YB₂ [P6/mmm] (in the ScB₂ lattice) was studied in DFT-PBEsol (remark: without LO-TO splitting), where its highest Γ-point phonon frequency equals 793 cm^-1.

Within optB88-vdW, CaCN₂ [R3̄m] (in the CdCN₂ lattice) (remark: without LO-TO splitting) is found to have a highest Γ-point phonon frequency of 2040 cm^-1. When unstrained CaCN2 (R-3m) is measured, the highest zone-centre phonon is 2031 cm⁻¹ (powder, IR absorption).

Within DFT-PBEsol, full-Heusler LiPd₂Si (remark: doubtful; without LO-TO splitting) is found to have a highest Γ-point phonon frequency of 447 cm^-1.

hexagonal close-packed Os was studied in DFT-PBEsol (remark: without LO-TO splitting), where its highest Γ-point phonon frequency equals 222 cm^-1.

rock-salt SnTe [Fm-3m] was studied in DFT (LDA) (remark: without LO-TO splitting), where its highest Γ-point phonon frequency equals 32 cm^-1. As measured, it has a zone-centre TO phonon of 3.2 meV (rock salt, 4 K).

Within DFT-PBEsol, D022 TiAl₃ (uniaxial strain ∥ [001]: -0.8%) (remark: without LO-TO splitting) is found to have a highest Γ-point phonon frequency of 349 cm^-1.

Within DFT-r2SCAN, HfWCN [P3m1] (remark: without LO-TO splitting) is found to have a highest Γ-point phonon frequency of 713 cm^-1.

tetragonal rutile SnO₂ was studied in DFT-PBEsol (remark: without LO-TO splitting), where its highest Γ-point phonon frequency equals 733 cm^-1. Experimentally, it has a highest zone-centre phonon of 779.2 cm⁻¹ (rutile, powder, Raman).

Within DFT-PBEsol, normal spinel MgAl₂O₄ (external pressure of 1.5 GPa) (remark: without LO-TO splitting) is found to have a highest Γ-point phonon frequency of 753 cm^-1. In experiments on MgAl2O4 (cubic spinel, Fd-3m) at ambient pressure, the highest zone-centre phonon is 768 cm⁻¹ (single crystal, confocal Raman).

BaGe₂ [P3̄m1] was studied in DFT-PBEsol (remark: without LO-TO splitting), where its highest Γ-point phonon frequency equals 214 cm^-1.

Within MACE-MPA-0 (machine-learned potential), rock-salt LaTe [Fm-3m] (-4.5% biaxial strain in the (111) plane) (remark: without LO-TO splitting) is found to have a highest Γ-point phonon frequency of 147 cm^-1.

sphalerite (ZnS) (external pressure of 2.5 GPa) was studied in PET-OMAD-S (machine-learned potential) (remark: without LO-TO splitting), where its highest Γ-point phonon frequency equals 294 cm^-1. Experiment gives ZnS (F-43m) at ambient pressure a highest zone-centre phonon of 277 cm⁻¹ (Raman scattering at room temperature).

Within DFT-PBEsol, wurtzite CdTe [P63mc] (at 3 GPa) (remark: without LO-TO splitting) is found to have a highest Γ-point phonon frequency of 162 cm^-1. As measured, CdTe (F-43m) at ambient pressure has a highest zone-centre phonon of 141 cm⁻¹ (Raman scattering).

Within DFT-PBEsol, AsAlNSb [R3m] (remark: without LO-TO splitting) is found to have a highest Γ-point phonon frequency of 676 cm^-1.

Within DFT-r2SCAN, WCo₂Al [P4/mmm] (remark: without LO-TO splitting) is found to have a highest Γ-point phonon frequency of 369 cm^-1.

InBP₂ [P3m1] (in the GaBP₂ lattice) was studied in DFT-PBE (remark: without LO-TO splitting), where its highest Γ-point phonon frequency equals 778 cm^-1.

Within PET-OMAD-S (machine-learned potential), TiSiC [I4̄m2] (remark: without LO-TO splitting) is found to have a highest Γ-point phonon frequency of 839 cm^-1.

Within DFT-PBE, PdAuSn [I4/mmm] (remark: without LO-TO splitting) is found to have a highest Γ-point phonon frequency of 159 cm^-1.

Within PET-OMAD-S (machine-learned potential), HfMoCN [P3m1] (remark: without LO-TO splitting) is found to have a highest Γ-point phonon frequency of 706 cm^-1.

fluorite-type NiSi₂ ([001]–[110] shear strain: +4.5%) was studied in DFT-PBEsol (remark: without LO-TO splitting), where its highest Γ-point phonon frequency equals 346 cm^-1.

PdPtSn2 [P-3m1] was studied in DFT-PBEsol (remark: without LO-TO splitting), where its highest Γ-point phonon frequency equals 212 cm^-1.

rock-salt SrSe (external pressure of 2 GPa) was studied in DFT-PBEsol (remark: without LO-TO splitting), where its highest Γ-point phonon frequency equals 149 cm^-1. When SrSe (Fm-3m) at ambient pressure is measured, the zone-centre TO phonon is 141 cm⁻¹.

Al₂PSb [P4̄m2] (external pressure of 2 GPa) was studied in DFT-PBEsol (remark: without LO-TO splitting), where its highest Γ-point phonon frequency equals 401 cm^-1.

zinc-blende GaAs [F-43m] (+1.2% uniaxial strain along [110]) was studied in DFT (LDA) (remark: without LO-TO splitting), where its highest Γ-point phonon frequency equals 272 cm^-1. Experiment gives unstrained GaAs (F-43m) a highest zone-centre phonon of 269.1 cm⁻¹ (polycrystal, 295 K, micro-Raman).

Within PET-OMat-S (machine-learned potential), tetra-auricupride (AuCu) (under biaxial strain of +1.5% in the (001) plane) (remark: without LO-TO splitting) is found to have a highest Γ-point phonon frequency of 186 cm^-1.

Within DFT-PBE, Sc2C [P-3m1] (remark: without LO-TO splitting) is found to have a highest Γ-point phonon frequency of 458 cm^-1.

Within DFT-PBEsol, RuAu [P-6m2] (remark: without LO-TO splitting) is found to have a highest Γ-point phonon frequency of 210 cm^-1.

Within PET-OMat-S (machine-learned potential), PtTe [P6̄m2] (remark: without LO-TO splitting) is found to have a highest Γ-point phonon frequency of 64 cm^-1. In the lab, PtTe (R-3m) shows a highest zone-centre phonon of 185.1 cm⁻¹ (film, Raman).

Within PET-MAD-S 1.6 (machine-learned potential), alpha-Ta₂C [P3̄m1] (under biaxial strain of -2.4% in the (0001) plane) (remark: without LO-TO splitting) is found to have a highest Γ-point phonon frequency of 630 cm^-1.

B2 MgAu [Pm-3m] was studied in DFT-PBE (remark: without LO-TO splitting), where its highest Γ-point phonon frequency equals 202 cm^-1.

scheelite-type HfGeO₄ was studied in DFT-PBEsol (remark: without LO-TO splitting), where its highest Γ-point phonon frequency equals 773 cm^-1.

rhombohedral BaTiO₃ [R3m] (under biaxial strain of +0.5% in the (0001) plane) was studied in DFT-PBEsol (remark: without LO-TO splitting), where its highest Γ-point phonon frequency equals 517 cm^-1. In experiments on unstrained BaTiO3 (R3m), the highest zone-centre phonon is 522 cm⁻¹ (single crystal, Raman scattering).